{"compound": "w-BN", "space_group": "P6₃mc, hexagonal", "system": "under biaxial strain of -2.25% in the (0001) plane", "method": "DFT (PBE)", "remark": "without LO-TO splitting", "maximum zone-center phonon frequency (no LO-TO splitting) [cm⁻¹]": 1142, "measured": "unstrained BN (hexagonal, AA' stacking, P63/mmc): highest zone-centre phonon 1367 cm⁻¹ (infrared spectroscopy)"}
{"compound": "FePtNi6", "space_group": "P4/mmm", "method": "DFT (PBE)", "electronic DOS in a window of about ±0.2 eV centered on the Fermi energy [states/eV per atom]": 1.194, "near-E_F spin polarization [%]": -62.20, "largest local magnetic moment (spin contribution) [Bohr magnetons]": 2.802}
{"compound": "hexagonal InGaS₂", "space_group": "P6̄m2, hexagonal", "method": "DFT-LDA", "elastic stiffness c13 [GPa]": 13.81, "elastic stiffness c33 [GPa]": 45.54, "elastic stiffness c44 [GPa]": 10.46}
{"compound": "cubic PdHf₂", "space_group": "Fm3̄m, cubic", "method": "DFT (PBEsol)", "frequency of the lowest Γ-point optical mode (negative values denote imaginary frequencies) [cm⁻¹]": 137.3}